First-principles data

KHS in Pmc21, #26 | GW (G0W0 from HSE06) | median of the optical transition energies 11.42 eV
intermetallic Ca2Cu3Al in P63/mmc, #194 | r²SCAN+D4 | volume per atom 17.8 A^3/atom
intermetallic YZr2Ga(110) in Cmcm, #63, 12.5-Å-thick slab | r²SCAN+SOC | surface energy γ 1.57 J m⁻²
magnesium tin nitride (MgSnN2) in I-42d, #122, (110) surface, 6.8-Å-thick slab | MS1 (remark: doubtful: it includes the strain energy of another functional's geometry) | surface energy γ 1.70 J m⁻²
intermetallic NbRh in P4/mmm, #123, Mn incorporated on the Rh sublattice (MnRh), 1 out of 16 | HISS (remark: doubtful) | net μ_spin per cell 2.324 μ_B
Ti4InGeN2(11-20) in P-6m2, #187, 6.0-Å-thick slab | HSE06 hybrid DFT | density of electronic states g(E) within roughly 0.2 eV on either side of the Fermi level 0.345 states/eV per atom
Pb6SSe2Te3 in P1, #1, Sb incorporated on the Te sublattice (SbTe) (site 2 of 3), 1 out of 6 | SevenNet-0 (machine-learned potential) | substitution energy 0.96 eV
NaSrAs in F-43m | r2SCAN meta-GGA | volume per atom 31.1 A^3/atom; vs experimental value: NaSrAs (P-62m): volume 27.04 Å³/atom (diffraction)
barium silver bismuth selenide (BaAgBiSe3) in P21/m, #11 | HSE06 hybrid DFT | cell length a 8.830 Å | cell length b 4.315 Å | unit-cell parameter c 9.511 Å | calculated density 6.546 g/cm³ | mean nearest-neighbor separation 2.871 Å | interaxial angle β in the conventional cell 104.6 deg
intermetallic TiRhPdCu in Pmmm, #47, neutral antisite Pd on the Ti sublattice (PdTi), pure-element reservoirs, 32-atom supercell | r²SCAN+SOC (remark: doubtful: it includes the strain energy of another functional's geometry) | defect formation energy 2.32 eV
intermetallic MnCu4In(10-10) in P63mc, #186, 12.7-Å-thick slab | DFT (PBEsol) | mean nearest-neighbor separation 2.512 Å | film thickness (nucleus to nucleus) 11.32 Å | minimum nearest-neighbour distance 2.341 Å
Ca4TeSF4 in Cmmm | HSE06 hybrid DFT | ΔE_f -3.17 eV/atom